Experiment gives unstrained ZnS (4-layer polytype, P63mc) a volume of 19.81 Å³/atom (diffraction).
Task: estimate the Stillinger-Weber (force field) result for 4H-ZnS [P63mc] (+2% uniaxial strain along [11-20]).
Answer: volume 19.9 Å³ per atom

Task: estimate the PET-OMat-S (machine-learned potential) result for Mg2LaPd2 intermetallic [I4/mmm, No. 139].
Answer: volume 21.8 Å³ per atom